Calculated properties

| Crystal | Space group | Case | Method | Remark | Result | experimental value |
|---|---|---|---|---|---|---|
| Cu2InAlO4 (copper indium aluminum oxide) | C2/m, #12 | (001) in-plane biaxial strain of +1%, no out-of-plane cell relaxation | SevenNet-0 (machine-learned potential) | without LO-TO splitting | top optical phonon 650 cm-1 | - |
| sodium bismuth sulfide (NaBiS2) | P4/mmm, #123 | - | PET-OMAD-S (machine-learned potential) | - | volume 22 Å³/atom | - |
| NiAs-type chromium monotelluride | P6_3/mmc, #194 | uniaxial strain ∥ [11-20]: +2% | r²SCAN | - | volume 24 Å³/atom | unstrained CrTe (P63/mmc): volume 21.31 Å³/atom (diffraction) |
| CoPt3Si8 (cobalt platinum silicide) | Cmmm, #65 | uniaxial [001] strain of +3%, laterally clamped | GGA-PBE | - | density of states within about 0.4 eV of the Fermi level 0.222 states/eV per atom; uniaxial stress, positive in tension 6.066 GPa | - |
| ordered AlP0.8As0.2 | Imm2, #44 | uniaxial strain ∥ [100]: -2% | GGA-PBEsol | doubtful | static permittivity 11 | - |
| AgBiO2 (silver bismuth oxide) | R-3m, #166 | - | LAK | - | theoretical smallest direct gap 2.438 eV | - |
| GaAl2N3 | Cmc21 | -0.8% biaxial strain in the (001) plane | GGA-PBEsol | - | static permittivity 9 | - |
| Ba3Y2O6 (barium yttrium oxide) | I4/mmm, #139 | - | GGA-PBEsol | - | elastic constant C33 138.4 GPa; elastic constant C44 34.86 GPa; Poisson's ratio (Hill average) 0.326; longitudinal speed of sound in a polycrystal 4.962 km/s; transverse speed of sound in a polycrystal 2.521 km/s; elastic Debye temperature 319.8 K | - |
| Hg2HfSe4 (mercury hafnium selenide) | I-4, #82 | - | mBJ | - | hole mass (harmonic mean over directions) 1.001 m_e | - |
| Mg3Zn5O8 | P3m1 | -1% biaxial strain in the (11-20) plane | GGA-PBEsol | - | mean electron mass 0.24 m_e | - |
| CaAgO2 | Cmme | - | PBE+D4 | - | energy of formation -1.6 eV/atom | - |
| NbWMoSi6 | Fmm2 | - | PET-MAD-S 1.6 (machine-learned potential) | - | energy of formation -0.4 eV/atom | - |
| T-phase silver niobate | - | - | LDA | - | theoretical band gap 0.7 eV | AgNbO3 (phase not stated): band gap 2.7 eV |
| HgZn3S2Se2 | P3m1 | - | GGA-PBEsol | doubtful | mean electronic relative permittivity 8.039; long-wavelength refractive index (mean over directions) 2.835 | - |
| wurtzite boron phosphide | P6_3mc, #186 | - | r²SCAN | - | elastic Debye temperature 1105 K | BP (F-43m): Debye temperature 985 K |
| Ga3B2N5 | I-4m2, #119 | - | HSE | - | theoretical smallest direct gap 4.337 eV | - |